{"formula": "Pb3TiZr2O9", "sg": "Cmmm", "case": "at 3 GPa", "xc": "DFT (r2SCAN)", "unit-cell parameter a [Å]": 5.766, "unit cell dimension b [Å]": 17.38, "cell parameter along the c axis [Å]": 4.050, "ρ [g/cm^3]": 8.148, "mean NN distance [Å]": 2.110, "minimum first-shell distance around O [Å]": 1.938}
{"formula": "CrMoC2", "sg": "R-3m", "xc": "DFT (LDA)", "remark": "doubtful: it includes the strain energy of another functional's geometry", "heat of formation [eV/atom]": 0.1}
{"formula": "LaIr₃GeSi", "sg": "P6₃/mmc, No. 194", "xc": "DFT-PBEsol", "N(E) within ~0.4 eV of E_F [states/eV per atom]": 0.291, "configurational energy (P6/mmm ordering taken as zero) [meV/atom]": 15.31}
{"formula": "Sr3HfSnO7", "sg": "I4mm", "xc": "DFT-PBEsol", "unit-cell parameter a [Å]": 4.083, "cell parameter along the c axis [Å]": 20.64, "ρ [g/cm^3]": 6.484, "mean NN distance [Å]": 2.166}
{"formula": "CaNa₂ZrS₄", "sg": "Pc, No. 7", "xc": "SevenNet-l3i5 (machine-learned potential)", "shear modulus (VRH average) [GPa]": 24.30, "VRH-averaged elastic modulus E [GPa]": 62.69}
{"formula": "W₃MoCrN₅", "sg": "P3m1, No. 156", "case": "+0.5% uniaxial strain along [0001]", "xc": "SevenNet-l3i5 (machine-learned potential)", "cell volume per atom [Å^3/atom]": 10}
{"formula": "HfSnO₄", "sg": "I4₁md, No. 109", "case": "at 15 GPa", "xc": "revTPSS", "electron effective mass [m_e]": 0.33}
{"formula": "Ba₃Sr₂V₄O₁₅", "sg": "P-3m1, No. 164", "xc": "PBE+U", "heat of formation [eV/atom]": -2.9}
{"formula": "BaSrTi₂O₆", "sg": "P4mm, No. 99", "case": "+1.5% biaxial strain in the (001) plane", "xc": "DFT-PBEsol", "cell volume per atom [Å^3/atom]": 12}
{"formula": "AsF5", "sg": "I4/m", "expt.": "AsF5 (P63/mmc): volume 15.42 Å³/atom (diffraction)", "xc": "r2SCAN+D4", "cell volume per atom [Å^3/atom]": 13}
{"formula": "GdN", "sg": "Fm-3m, No. 225", "case": "+1% biaxial strain in the (110) plane", "expt.": "GdN (Fm-3m): ordered moment 7 μB (film, 79.4 nm, for Gd, SQUID saturation magnetisation)", "xc": "PBEsol+D3", "maximum spin magnetic moment on a single atom [μB]": 7.140}
{"formula": "Ti₂IrPtSi₄", "sg": "Pm, No. 6", "case": "-0.5% uniaxial strain along [010]", "xc": "DFT-PBE", "cell volume per atom [Å^3/atom]": 15}
{"formula": "CsKH₆SnO₆", "sg": "R3, No. 146", "xc": "DFT-PBE", "remark": "doubtful", "harmonic mean of the directional hole effective masses [m_e]": 3.714}
{"formula": "AuBe5-type ZrNi₅", "case": "-1.2% biaxial strain in the (111) plane", "expt.": "unstrained ZrNi5 (F-43m): a = 6.708 Å (powder, X-ray diffraction)", "xc": "DFT-PBE", "unit-cell parameter a [Å]": 6.672, "ρ [g/cm^3]": 8.606, "mean NN distance [Å]": 2.471, "minimum first-shell distance around Ni [Å]": 2.325, "maximum distance from Ni to its first-shell neighbors [Å]": 2.925, "ε_zz (z normal to the (111) plane) [%]": 0.963}
{"formula": "SbBiSeTe₂", "case": "sheet", "xc": "hybrid DFT (HSE06)", "calculated VBM–CBM gap [eV]": 1.2}
{"formula": "RuCoNi", "sg": "P3m1, No. 156", "xc": "DFT-PBE", "N(E) within ~0.2 eV of E_F [states/eV per atom]": 1.462, "average Fermi velocity [10⁵ m/s]": 2.863, "spin polarisation near the Fermi level [%]": -18.98, "maximum spin magnetic moment on a single atom [μB]": 1.544, "direction-averaged ω_p [eV]": 6.155, "unscreened plasma energy in the basal plane [eV]": 6.800}
{"formula": "PbSi₂Ge₃", "sg": "C222₁, No. 20", "xc": "MACE-MPA-0 (machine-learned potential)", "bulk modulus K [GPa]": 53}
{"formula": "cubic perovskite CsCaF₃", "sg": "Pm-3m, No. 221", "xc": "GW (G0W0@PBE)", "calculated minimum direct energy gap [eV]": 10.42}
{"formula": "Hf₂TiCrN₄", "sg": "P2/m, No. 10", "xc": "HSEsol", "calculated VBM–CBM gap [eV]": 0.0}
{"formula": "Co4SiGe", "sg": "P-6m2", "xc": "DFT-PBEsol", "N(E) within ~0.2 eV of E_F [states/eV per atom]": 0.977}
{"formula": "Pb2TiSnO6", "sg": "P4/mmm", "case": "at 12 GPa", "xc": "DFT-PBEsol", "change in cell volume [%]": -5.778}
{"formula": "Sc₃AlO₆", "sg": "R3, No. 146", "xc": "DFT-PBEsol", "remark": "doubtful", "harmonic mean of the directional hole effective masses [m_e]": 1.276}
{"formula": "AgCu₅Al₂", "sg": "R-3m, No. 166", "xc": "PET-OMAD-S (machine-learned potential)", "heat of formation [eV/atom]": -0.1}
{"formula": "RhPtAl₂", "sg": "P4/mmm, No. 123", "case": "-2.25% biaxial strain in the (001) plane, other dimensions held", "xc": "DFT-PBEsol", "remark": "without LO-TO splitting", "top zone-centre optical mode [1/cm]": 412}
{"formula": "Ca₃CdCrO₆", "sg": "R-3c, No. 167", "xc": "PBE+U", "net spin moment [μB/atom]": 0.0}
{"formula": "PbGe₂C₃", "sg": "P3m1, No. 156", "case": "on the lattice of PbSi2C3", "xc": "hybrid DFT (HSE06)", "remark": "doubtful: the pseudopotential, basis or grid may have caused an error", "calculated minimum direct energy gap [eV]": 2.987}
{"formula": "NbWTi₂O₈", "sg": "Pm, No. 6", "case": "-1% biaxial strain in the (001) plane", "xc": "DFT (LDA)", "cell volume per atom [Å^3/atom]": 11}
{"formula": "AgCuPdSn", "sg": "F-43m", "xc": "PET-OMat-S (machine-learned potential)", "single-crystal elastic constant C11 [GPa]": 106.4, "single-crystal elastic constant C12 [GPa]": 107.7, "single-crystal elastic constant C44 [GPa]": 46.28}
{"formula": "Cd₅Zn₅S₂Se₈", "sg": "Cm, No. 8", "xc": "Stillinger-Weber (force field)", "cell volume per atom [Å^3/atom]": 25}
{"formula": "CaF2-type PtAl₂", "xc": "DFT-PBE", "N(E) within ~0.2 eV of E_F [states/eV per atom]": 0.398, "average Fermi velocity [10⁵ m/s]": 9.857}
{"formula": "RhCo", "sg": "P-6m2, No. 187", "case": "+1.2% biaxial strain in the (10-10) plane", "xc": "DFT-PBEsol", "net spin moment [μB/atom]": 1.2}
{"formula": "PbCd₃Se₄", "sg": "Cm, No. 8", "case": "-2.4% biaxial strain in the (100) plane", "xc": "DFT (LDA)", "strain energy E_s [meV/atom]": 7.719, "average of the two in-plane principal stresses (tension taken as positive) [GPa]": -1.721}